DFT results

dipotassium trisulfide (No. 36) was studied in DFT (PBEsol), where its mean atomic volume equals 26.2 Å3/atom. Experimentally, K2S3 (Cmc21) has a volume of 27.08 Å³/atom (diffraction). Within DFT-LDA, the (110) surface of IrCoAl2 (Fm-3m) (8.3 Å film) is found to have a theoretical energy gap of 0.00 eV. The (112̄0) surface of InGaSbAs (No. 160) (10.8 Å slab) was studied in DFT (PBEsol), where its valence band maximum below the vacuum level equals 4.71 eV. The (112̄0) surface of Ni₂AsBi (No. 187) (5.7 Å slab) was studied in DFT (PBEsol), where its avg. NN distance r_NN equals 2.419 angstrom, its slab thickness d between the centres of the outermost atoms equals 4.267 angstrom and its smallest interatomic separation equals 2.331 angstrom.